Q: What does SevenNet-l3i5 (machine-learned potential) give for SnZrBa$_2$O$_6$ (P4/mmm)?
A: The cell volume per atom is 15.0 Å³ per atom.

Q: What does AM05 give for Ti$_3$C$_2$Ge MAX phase (+1.5% isotropic strain within the (0001) plane)?
A: The cell volume per atom is 12.3 Å³ per atom.

Task: estimate the SevenNet-0+D3(BJ) (machine-learned potential) result for β-GaS (P63/mmc) (started as P63/mmc).
Answer: cell volume per atom 21.7 Å³ per atom
Experimentally, GaS (P63/mmc) has a volume of 21.57 Å³/atom (diffraction).

Task: estimate the RPBE+D3 result for InLaLi$_2$ (Fm-3m).
Answer: cell volume per atom 23.0 Å³ per atom

Task: estimate the PET-OMat-S (machine-learned potential) result for Cd$_2$Mg$_2$SeTe$_3$ (Pmmm).
Answer: cell volume per atom 26.6 Å³ per atom

Q: What does GGA-PBEsol give for ordered Ta$_{0.5}$Nb$_{0.5}$N (Imm2)?
A: The cell volume per atom is 10.6 Å³ per atom.

Task: estimate the GGA-PBEsol result for FeSi-type OsSi (P213) (+1% biaxial strain in the (111) plane).
Answer: cell volume per atom 13.5 Å³ per atom
As measured, unstrained OsSi (P213) has a volume of 13.22 Å³/atom (diffraction).

Task: estimate the GGA-PBEsol result for Ni$_2$PdPtSi$_4$ (Pm) (+1.5% strain applied along the [010] axis).
Answer: cell volume per atom 13.3 Å³ per atom

Q: What does GGA-PBEsol give for ordered Zr$_{0.5}$Hf$_{0.5}$O$_2$ (I-4m2)?
A: The cell volume per atom is 14.0 Å³ per atom.

Q: What does r²SCAN give for IrTaO$_4$ (P2$_1$/c) (at 15 gigapascals)?
A: The cell volume per atom is 9.8 Å³ per atom.

Task: estimate the r²SCAN result for Cu$_5$Pt (Cmmm).
Answer: cell volume per atom 12.2 Å³ per atom

Task: estimate the rev-vdW-DF2 result for trigonal Te (P3$_2$21) (+0.8% isotropic strain within the (0001) plane).
Answer: cell volume per atom 33.8 Å³ per atom
Experimentally, unstrained Te (P3121) has a volume of 34.00 Å³/atom (diffraction).

Q: What does DFT-LDA give for ordered Sn$_{0.5}$Si$_{0.5}$O$_2$ (P-42$_1$m)?
A: The cell volume per atom is 9.6 Å³ per atom.

Task: estimate the SevenNet-0 (machine-learned potential) result for Co$_5$PtFeMn (Pmmm) (-2.4% strain applied along the [001] axis).
Answer: cell volume per atom 11.5 Å³ per atom

Q: What does GGA-PBE give for SnZnO$_2$ (Pm) (at 4 gigapascals)?
A: The cell volume per atom is 14.5 Å³ per atom.

Q: What does AM05 give for Hg$_3$Cd$_3$S$_3$TeSe$_2$ (P31m)?
A: The cell volume per atom is 27.5 Å³ per atom.